Task: estimate the transition-state theory on ωB97M-V//r2SCAN+rVV10 result for the reaction Mo(CO)6 → Mo(CO)5* + CO at a full inhibitor layer of butylphosphonic acid (bound by BuPO3H2 + OH* → PC4H10O3* + H2O; 3.4 per nm²) on amorphous SiO2 with 4.1 OH per nm² (1.45 nm² cell, gas at 10 Pa) (remark: not checked against measurements; from a constrained structure, not a true saddle; one patch of a glass that a learned potential made; the slab has a lower form; with estimated vibrations).
Answer: log10 of the rate constant of the reaction from the adsorbed state in s⁻¹ (250 °C) -8.8

Task: estimate the DD-PBE0 result for N on O's site in amorphous InGaZnO4 (at an O site originally bonded to Ga at 1.86 Å, Zn at 1.97 Å, In at 2.21 Å) (remark: a learned potential made the glass; not checked against measurements, and a related check on crystals missed; one site in one model).
Answer: reaction energy of filling the O vacancy (negative if favourable) (from ½N2, charge 0 when empty and -1 when filled, Fermi level at the conduction band minimum) -0.49 eV and reaction energy of filling the O vacancy (negative if favourable) (from ½N2, charge +2 when empty and -1 when filled, Fermi level at the conduction band minimum) -1.44 eV

Task: estimate the rev-vdW-DF2//r2SCAN+rVV10 result for the removal of one surface atom as SiBr2(g) on mixed H/Br-terminated Si(100)-(2×1), made from the one-H-per-dimer-atom surface by replacing 1.7 H per nm² with Br (simulation cell with a 1.18 nm² cross-section parallel to the surface) (remark: not checked against measurements; an upper bound).
Answer: removal energy (at the easiest site found, with any ligands taken from the surface) 5.45 eV

Q: What does rev-vdW-DF2 give for the reaction RuH2(PF3)4(g) + 1/2 [AlCl3]2(g) + 1/2 H2(g) → RuAl(s) + 4 PF3(g) + 3 HCl(g) (remark: this method missed its lab check, putting depositions too far uphill)?
A: The electronic reaction energy is 4.50 eV, the reaction free energy with each gas at 1 bar (200 °C) is 0.62 eV, the reaction free energy with each gas at 1 bar (300 °C) is -0.13 eV and the reaction free energy with each gas at 1 bar (400 °C) is -0.86 eV.

Task: estimate the RPBE + defect scattering theory result for Co_Al in AlMo3 [Pm-3n, no. 223] (remark: not checked against measurements; the functionals differ widely).
Answer: residual resistivity in the dilute limit 36.2 μΩ cm per at.%

Q: What does PBEsol (partly with r2SCAN force constants) + T-matrix and Boltzmann transport give for Rh_Si in 3C-SiC (+1 charge state, 1 × 10²⁰ defects per cm³, excluding phonon scattering by free carriers) (remark: the same calculation in r2SCAN missed its lab check on dopants that give free carriers; the defect's scattering is probably a little low; may not be converged in the phonon mesh; from a small supercell, whose images affect the defect strongly)?
A: The lattice thermal conductivity at 200 K is 269 W/(m K), the lattice thermal conductivity at 400 K is 157 W/(m K) and the lattice thermal conductivity at 600 K is 112 W/(m K).

Task: estimate the HSE06 result for interstitial H near the Si(001)/Si4O5N2 interface (depth 0.5 Å in Si (interface 2), bonded to 1 N in charge state +1 and to 1 Si in charge state -1) (remark: one site in one model; one charge is only metastable; its depth differs with its charge; this method missed its lab check).
Answer: transition level above valence band of Si (+1/0) 1.51 eV, transition level below conduction band of Si (+1/0) -0.38 eV, transition level above valence band of amorphous Si4O5N2 (+1/0) 3.72 eV and transition level below conduction band of amorphous Si4O5N2 (+1/0) 2.28 eV

Task: estimate the RPBE//r2SCAN+rVV10 result for HBr-covered Ge(100), 1.6 molecules/nm² adsorbed on the clean p(2×2) buckled-dimer reconstruction (simulation cell with a 1.28 nm² cross-section parallel to the surface) (remark: r2SCAN+rVV10 missed its lab check on level shifts).
Answer: shift of the vacuum level from the unmodified surface (against the potential deep in the slab) 0.46 eV

Task: estimate the ωB97X-D3(BJ) result for gaseous PtOCl⁻ (triplet, anion of: chlorooxoplatinum).
Answer: Pt-O distance 1.775 Å, Pt-Cl distance 2.288 Å and Cl-Pt-O angle 180 degrees

Task: estimate the rev-vdW-DF2//r2SCAN+rVV10 result for the reaction O-H* + Hf(MeCp)2Me(OMe) → O-Hf(MeCp)2Me* + MeOH (Hf(MeCp)2Me(OMe) = methoxo(methyl)bis(methylcyclopentadienyl)hafnium) on m-ZrO2(-111) hydroxylated with 4.5 bridging OH nm⁻² (cell footprint 1.33 nm²) (remark: r2SCAN+rVV10 missed its lab check on barriers; a lower path may exist).
Answer: transition-state energy (relative to the separated reactants) -0.64 eV

Q: What does rev-vdW-DF2 give for out-diffusion of nitrogen at the stepped (321) surface of molybdenum (1.8 × 10¹⁴ N atoms/cm², migration from the most favorable site 2.15–4.3 Å deep to the most favorable one no deeper than 2.15 Å)?
A: The overall barrier (without zero-point energy) is 0.94 eV, the zero-point correction to the barrier is -0.02 eV and the rate prefactor (300 °C) is 6.2e+12 s⁻¹.

Q: What does r2SCAN+rVV10//rev-vdW-DF2 give for breakdown of Co(CO)3(NO) already adsorbed on Al/Co-terminated CoAl(110) into Co(CO)2(NO)* and CO* (remark: the same calculation in rev-vdW-DF2 missed its lab check; the slab's lower magnetic state isn't used)?
A: The activation barrier from the adsorbed reactant is 0.08 eV and the energy of the transition state relative to the gas-phase reactant is -3.12 eV.

Task: estimate the r2SCAN on rescaled RPBE geometries result for B at a vacancy trap site in Co [Fm-3m, no. 225] (ferromagnetic, equilibrium vacancy concentration, B2H6 and H2 at 1 bar each, assuming no compound formation) (remark: not checked against measurements; this functional tends to overestimate metals' moments).
Answer: log10 of the solubility in B atoms per host atom (100 °C) -11.2 and log10 of the solubility in B atoms per host atom (400 °C) -3.0

Task: estimate the HSE06 + transition-state theory with a kT/h prefactor result for host Hf-O bond close to the interface of an amorphous HfO2 film on amorphous InGaZn4O7 (1.7 Å into the amorphous HfO2 from interface 2, total charge 0, reaction: among the atoms of Hf-O + HF, a step that breaks In-F, Zn-F, Hf-O, Hf-O and O-H and forms Zn-O, O-H, Hf-F and Hf-F) (remark: one path at one site in one model; a more direct path may be much lower; not checked against measurements).
Answer: log10 of the zero-point-corrected forward rate per second (at 125 °C) -13.0, log10 of the zero-point-corrected forward rate per second (at 400 °C) -2.2, log10 of the zero-point-corrected reverse rate per second (at 125 °C) 0.1 and log10 of the zero-point-corrected reverse rate per second (at 400 °C) 5.6

Q: What does PBEsol give for an ordered alloy with Si on 1 of 8 As sites in GaAs [F-43m] (neutral Ga8As7Si cell of symmetry F-43m, in tension along [111], other stresses relaxed) (remark: not checked against measurements; earlier instabilities weren't tested)?
A: The ideal tensile strength (first peak of the true stress) is 13.3 GPa, the engineering tensile strain at the peak stress is 17.5 % and the change in the ideal tensile strength from the pure host's is 3.6 %.

Task: estimate the r2SCAN+rVV10//rev-vdW-DF2 result for the (101) surface of TiSi2 [Fddd, no. 70] (axes: 4.8 × 8.3 × 8.5 Å) (remark: not checked against measurements).
Answer: work function 4.31 eV
Experiment gives TiSi2 (Fddd) a work function of 4.53 eV (photoemission in ultrahigh vacuum).

Q: What does B2GP-PLYP-D3(BJ)//ωB97X-D3(BJ) give for the gas-phase dissociative electron attachment e⁻ + GeCl3(OSiMe3) → GeCl3⁻ + OSiMe3 (remark: not checked against measurements)?
A: The thermochemical threshold energy at 0 K is 0.76 eV.

Task: estimate the r2SCAN result for an Cs-atom interstitial in amorphous SiCN:H film material with hydrogen concentration of 39 at.% (charge state +1, ground-state site in each structural model, averaged over models) (remark: the glass is a bond-switching model).
Answer: Bader charge of Cs 0.88 e and net spin moment 0 μB

Task: estimate the a mean-field microkinetic model on optB88-vdW//rev-vdW-DF2 (worse than guessing on published processes) result for thermal ALD of MoSi2 on Si-terminated hexagonal MoSi2(10-11) from MoCl5, then SiH4, then H2 (doses: 10 Pa for 2 s then 100 Pa for 10 s then 100 Pa for 10 s, with 5 s purges) (remark: this model missed its lab check; some by-products' volatility is assumed; saturation is unsure, as dense layers rebuild the surface; no growth of MoSi2; that may be false, as this functional puts deposition too far uphill; the amount may depend on the film's assumed reach).
Answer: net Mo growth per cycle (100 °C) 0.00 atoms/nm², net Si growth per cycle (100 °C) 0.00 atoms/nm², net Mo growth per cycle (200 °C) 0.00 atoms/nm² and net Si growth per cycle (200 °C) 0.00 atoms/nm²

Task: estimate the RPBE//rev-vdW-DF2 result for SiHF(ads) → SiF(ads) + H(ads) on NiSi(111) with mixed Ni/Si termination (remark: the surface itself rearranges).
Answer: activation barrier from the adsorbed reactant 0.43 eV

Task: estimate the r2SCAN+rVV10 result for the reaction [C6H5S]* + Ru(tmm)(CO)3 → [C6H5S]Ru(tmm)(CO)2* + CO (Ru(tmm)(CO)3 = tricarbonyl(trimethylenemethane)ruthenium) at a full inhibitor layer of benzenethiol (bound by PhSH → C6H5S* + ½ H2; 2.8 per nm²) on pristine TiN(100) (cell footprint 1.78 nm²) (remark: a spectator ligand has slipped on or left its metal; an unconfirmed saddle).
Answer: reacting Ru-S distance at the transition state 2.45 Å and reacting Ru-C distance at the transition state 2.00 Å

Q: What does r2SCAN give for slip by 1/2[110] on the (001) plane in HfC [Fm-3m, no. 225]?
A: The slip vector length is 3.282 Å.

Task: estimate the r2SCAN result for a Zn atom (neighbours O at 1.94, 2.06 and 2.08 Å; H at 1.63 Å; nearest metal In at 3.13 Å; 1.63 Å from the defect) at interstitial H (charge -1; as H on metal; nearest metals Zn at 1.6 Å, In at 1.9 Å, In at 2.4 Å, In at 3.1 Å and In at 3.2 Å) in amorphous oxide with a metal composition of In:Ga:Zn = 4:2:3 (remark: not checked against measurements; a learned potential made the glass; usually not the lowest form at this charge; includes a lasting rearrangement of the glass; without the cell's charged background, about 0.2 eV higher per unit of positive charge; with the core hole its sign may differ).
Answer: initial-state Zn 1s binding-energy shift (relative to its element's mean in the defect-free film) 0.45 eV and initial-state Zn 1s binding-energy shift (relative to the same atom without the defect) 0.56 eV

Task: estimate the rev-vdW-DF2 result for the reaction SiClN(CH3)2(a) → SiN(CH3)2(a) + Cl(a) on RhSi(011) in the MnP structure with Si termination (axes b < a < c) (remark: this method missed its lab check; no saddle, as the path falls straight to the products).
Answer: energy of the proposed path's top above the adsorbed reactant 0.40 eV

Q: What does HSE06 ΔSCF on r2SCAN+rVV10 geometries give for a surface Al atom (bonded to 5 O; 1.4 Å below the adsorbate-free surface's top heavy atom) beside intact adsorbed MoOCl4 on hydroxylated α-Al2O3(0001) slab carrying 15.3 bridging OH groups per square nanometer of surface (θ = 0.73 nm⁻²) (remark: its lab check passed, but had no case like this; its calibration, in a metal, may not carry over; a bond of the surface opens)?
A: The core-level Al 2p3/2 binding energy (from the vacuum level of the adsorbate-free surface, calibrated to one measured line) is 77.89 eV.

Q: What does CCSD(T)//PBE0-D3(BJ) give for the gas-phase reaction GeI4 + NH3 → GeI3(NH2) + HI (remark: not checked against measurements)?
A: The reaction enthalpy at 298 K is 59.9 kJ/mol.

Q: What does HSE06-D3(BJ)//r2SCAN+rVV10 give for the etch step (*N)3SiF + HCl(g) → (*N)2SiClF + *NH (HCl breaking the Si-N back bond) on a-Si3N4 slab carrying 4.3 F and 4.3 NH per nm² of surface (1.16 nm² slab cell, reaction at the Si with starting bonds of 1.58 Å to F and 1.73, 1.77 and 1.80 Å to N, of which the 1.77 Å one is cleaved) (remark: r2SCAN+rVV10 missed its lab check on barriers; a higher saddle may lie on the way; its edge-sharing tetrahedra may be unusually reactive; one patch of a glass that a learned potential made; one site of one small amorphous model; the saddle covers only a later part of the step; the surface is metastable, as it has a lower form)?
A: The activation barrier (from the adsorbed state) is 0.99 eV and the transition-state energy (relative to the separated reactants) is 0.57 eV.

Q: What does harmonic transition-state theory on rev-vdW-DF2 give for the reaction BF3* → BF2* + F* on Ir(211) (remark: this method missed its lab check on barriers)?
A: The log10 of the forward rate constant in s⁻¹ (200 °C) is 8.2, the log10 of the forward rate constant in s⁻¹ (300 °C) is 8.8, the log10 of the forward rate constant in s⁻¹ (400 °C) is 9.2, the log10 of the backward rate constant in s⁻¹ (300 °C, per site at unit coverages) is 9.8 and the log10 of the reaction probability per collision from the gas (300 °C) is -4.0.

Q: What does transition-state theory on optB88-vdW//r2SCAN+rVV10 give for the reaction O-H* + HfCp2Me2 → O-Hf(C5H5)2Me* + CH4 (HfCp2Me2 = bis(cyclopentadienyl)dimethylhafnium) on amorphous HfO2 with 6.7 OH per nm² (1.19 nm² cell, gas at 10 Pa) (remark: not checked against measurements; one patch of a glass that a learned potential made)?
A: The Arrhenius activation energy of desorption of the gaseous product (250 °C) is 0.27 eV and the log10 of the rate constant of desorption of the gaseous product in s⁻¹ (250 °C) is 10.4.

Q: What does r2SCAN-D4//ωB97X-D3(BJ) give for the gas-phase dissociative electron attachment e⁻ + SiMeF3 → SiMeF2⁻ + F (remark: not checked against measurements)?
A: The thermochemical threshold energy at 0 K is 5.51 eV.

Q: What does PW6B95-D3(BJ)//ωB97X-D3(BJ) give for the gas-phase reaction Si(CH3)3(OCH3) + SiF(OH)(OSiH3)2 → Si(CH3)3(OSiF(OSiH3)2) + CH3OH (second reactant: a molecular model of a silanol beside a fluoride; surface modeled: silica) (remark: not checked against measurements)?
A: The reaction enthalpy at 298 K is -28.6 kJ/mol.

Task: estimate the PBE0-D3(BJ)//ωB97X-D3(BJ) result for the gas-phase electron-impact dissociative ionization TiF2Cl + e⁻ → F⁺ + TiFCl + 2e⁻ (remark: not checked against measurements).
Answer: thermochemical threshold energy at 0 K 23.55 eV